Simulation summary

Within r²SCAN, PbS2 (P4/nmm, No. 129) (constrained to the NpS2 lattice) (remark: without LO-TO splitting) is found to have a maximum zone-center phonon frequency (no LO-TO splitting) of 231 cm^-1. Within rev-vdW-DF2, Au2InGa2 (P63/mmc) is found to have a volume per atom of 21 Å³ per atom. Cs2AlGaC4O12 (P-1, No. 2) (uniaxial [100] strain of -2%) was studied in r²SCAN, where its threshold energy for strong absorption (10 per micrometer) equals 5.892 eV, its R(589 nm) equals 6.442 %, its optical constant n at 589 nm equals 1.680, its extinction coefficient k at 589 nm equals 0.000, its optical constant n at 193 nm equals 2.010 and its extinction coefficient k at 193 nm equals 0.277. ScOI (C2/m, No. 12) was studied in r2SCAN+D3(BJ), where its calculated direct band gap equals 2.427 eV. Within rVV10, C20H10N2 (P-1, No. 2) (4.5 GPa) (remark: doubtful: the cell isn't fully relaxed) is found to have a lowest ω_opt(Γ) (< 0 if imaginary) of 61.79 cm^-1. fluorite CaF2 was studied in HSE06, where its calculated direct band gap equals 9.616 eV and its mh* (harmonic average over directions) equals 1.949 m0. In experiments on it, the smallest direct gap is 12.1 eV (far-UV reflectance). Within GGA-PBEsol, V6NiP (P3, No. 143) is found to have a volume per atom of 12 Å³ per atom. Within HSE06, In2GaAs3 (P-4m2) is found to have a calculated direct band gap of 0.496 eV.